Experiment gives SrTiO3 (perovskite, Pm-3m) at ambient pressure a static permittivity of 300 (298 K).
Q: What does DFT (PBEsol) give for cubic SrTiO3 (P = 6 GPa) (remark: doubtful)?
A: The low-frequency dielectric constant is 362.7.

Measurements on unstrained AlP (zincblende, F-43m) find a static permittivity of 9.8 (298 K).
Task: estimate the PBEsol+D3(BJ) result for wurtzite AlP (space group P63mc) (+2% uniaxial strain along [1-100]).
Answer: low-frequency dielectric constant 10.6

Q: What does DFT (PBEsol) give for GeSiN2O (space group No. 8) ((100)-plane biaxial strain: -2.25%)?
A: The low-frequency dielectric constant is 6.9.

In the lab, Pb2SnTiO6 (alloy, P4mm) shows a static permittivity of 941 (298 K, capacitance bridge).
Q: What does DFT (PBE) give for Pb2SnTiO6 (space group No. 99)?
A: The low-frequency dielectric constant is 57.8.

Q: What does DFT (PBEsol) give for K3BaSe2I (space group No. 123) (at the lattice parameters of K3BaSe2Br) (remark: doubtful: differences from other cells or methods may come from unequal k-meshes, smearings or other settings)?
A: The low-frequency dielectric constant is 9.1.

Q: What does DFT (PBE) give for Na3VO4 (space group No. 121) ((001)-plane biaxial strain: +2.4%)?
A: The low-frequency dielectric constant is 6.1.

In the lab, LaYO3 (Pnma) shows a static permittivity of 29 (film, La2O3 and Y2O3 combined 1:1).
Q: What does DFT (PBE) give for LaYO3 (space group No. 156) (-3.6% (11-20) biaxial strain, out-of-plane dimension fixed)?
A: The low-frequency dielectric constant is 18.8.

Task: estimate the DFT (PBEsol) result for In2GaAlP4 (space group No. 8) ((001)-plane biaxial strain: -3%) (remark: doubtful).
Answer: low-frequency dielectric constant 12.6

Q: What does DFT (PBEsol) give for Mg3ZnO4 (space group Cmmm) (+1.2% biaxial strain in the (001) plane)?
A: The low-frequency dielectric constant is 13.6.

Task: estimate the PBE+D3(BJ) result for SnPtS4 (space group C2/m) (+3% biaxial strain in the (001) plane) (remark: doubtful).
Answer: low-frequency dielectric constant 14.7

Q: What does DFT (PBEsol) give for Na2PtH6 (space group No. 225) ((001)-plane biaxial strain: +3%)?
A: The low-frequency dielectric constant is 7.6.

Task: estimate the DFT (r2SCAN) result for AcI3 (space group P63/m).
Answer: low-frequency dielectric constant 9.1